Computed values

Calculations on an As-on-Se substitution (site 1 of 2) in ordered GeS0.5Se1.5 (space group #5) (4.17% As) with r²SCAN yield a computed widest gap near the Fermi level of 1.046 eV and a computed gap between filled and empty levels of 1.046 eV.
Experiment gives undoped NaNO2 (Imm2) an optical gap of 3.14 eV (293.15 K, optical absorption edge). With LDA, we obtain for a C-on-N substitution in ferroelectric sodium nitrite (25% C) (remark: doubtful) a computed widest gap near the Fermi level of 1.598 eV.